Calculated properties

revPBE0 gives 1T-hafnium disulfide a computed widest gap near the Fermi level of 2.597 eV and a computed gap between filled and empty levels of 2.597 eV. When it is measured, the band gap is 2.0 eV (1T layered).
r2SCAN+D3(BJ)+SOC gives Bi at the Hg position in tetragonal MgCdHg<sub>2</sub>Se<sub>4</sub> in I-42m (25% Bi doping) a computed widest gap near the Fermi level of 0.559 eV and a computed gap between filled and empty levels of 0.000 eV.
HSE predicts that monoclinic V<sub>3</sub>GaO<sub>8</sub> in Cm (remark: doubtful) has a computed widest gap near the Fermi level of 0.811 eV.
r²SCAN predicts that I at the Po position in rhombohedral Rb<sub>3</sub>PoH in R-3m (sublattice concentration 1/7) has a computed widest gap near the Fermi level of 2.590 eV and a computed gap between filled and empty levels of 0.000 eV.
CAM-B3LYP gives Li at the Ta position in trirutile Ta<sub>2</sub>VO<sub>6</sub> (sublattice concentration 1/8) (remark: not the ground state; doubtful) a computed widest gap near the Fermi level of 5.137 eV.
PBE0 predicts that monoclinic strontium dialuminate in C2/c has a computed widest gap near the Fermi level of 6.290 eV and a computed gap between filled and empty levels of 6.290 eV. When SrAl4O7 (C2/c) is measured, the optical gap is 5.11 eV (powder, doped with 15% Dy3+, combustion synthesis, UV absorption).
r²SCAN gives orthorhombic calcium orthostannate in Pbam a computed widest gap near the Fermi level of 3.523 eV and a computed gap between filled and empty levels of 3.523 eV. In the lab, Ca2SnO4 (Pbam) shows a band gap of 5.05 eV.
B1WC predicts that N at the O position in rhombohedral calcium zirconate in R-3 (sublattice concentration 1/18) has a computed widest gap near the Fermi level of 3.097 eV, a computed gap between filled and empty levels of 2.160 eV, a net spin moment of the cell of 1 μB and a largest spin moment on one atom of 0.536 μB.
HSE gives I substituting for Te (next to 1 Ag and 2 In) in AgIn5Te8 in P-42m (1 in 16) a computed widest gap near the Fermi level of 0.931 eV and a computed gap between filled and empty levels of 0.000 eV. Experiment gives undoped AgIn5Te8 (P-42m) a band gap of 1.11 eV (optical).
HSE gives a neutral Pb vacancy in CsPbIrH6 in P3m1 (72-atom cell) a computed widest gap near the Fermi level of 1.666 eV and a computed gap between filled and empty levels of 0.300 eV.
HSE gives a neutral vacant Os site in cubic MgNbOsGa in F-43m (32-atom host supercell) a computed widest gap near the Fermi level of 0.390 eV and a computed gap between filled and empty levels of 0.000 eV.
evGW@r2SCAN gives Co at the Cr position in tetragonal MgMnCr<sub>4</sub>Se<sub>8</sub> in I-4m2 (sublattice concentration 1/8) a computed widest gap near the Fermi level of 1.782 eV and a computed gap between filled and empty levels of 1.782 eV.
GGA-PBEsol gives a neutral vacant S site (next to 4 Cd) in rhombohedral MgCd<sub>5</sub>S<sub>2</sub>Se<sub>4</sub> in R3 (24-atom host supercell) a computed widest gap near the Fermi level of 1.390 eV and a computed gap between filled and empty levels of 1.390 eV.
HSE gives P_S in AgInGeS4 in I-4 (1 out of 20) a computed widest gap near the Fermi level of 1.574 eV, a computed gap between filled and empty levels of 1.574 eV, a net spin moment of the cell of 1 μB and a largest spin moment on one atom of 0.438 μB.
HSE06+D3(BJ) gives Te at the Se position (next to 3 Pt) in trigonal HfPtS<sub>2</sub>Se<sub>2</sub> in P3m1 (sublattice concentration 1/8) a computed widest gap near the Fermi level of 0.400 eV and a computed gap between filled and empty levels of 0.400 eV.
SOGGA11-X gives N substituting for O (2-fold site) in SbTaO4 in Pnna (6.25% N) a computed widest gap near the Fermi level of 3.569 eV, a computed gap between filled and empty levels of 3.569 eV, a net spin moment of the cell of 1 μB and a largest spin moment on one atom of 0.577 μB. Measurements on undoped SbTaO4 (Pna21) find a band gap of 3.7 eV (powder, diffuse reflectance).